* zinc blende AlP (#216): PBEsol+D3 cell volume per atom 20 Å^3/atom
* B2NP (#156), -1.5% equibiaxial strain in (0001): PET-OMat-S (machine-learned potential) cell volume per atom 9 Å^3/atom
* HfSiC2 (#156), -1.6% equibiaxial strain in (0001): revPBE cell volume per atom 13 Å^3/atom
* fcc Zr: DFT-r2SCAN cell volume per atom 23 Å^3/atom [measured: Zr (Im-3m): volume = 23.72 Å³/atom (diffraction)]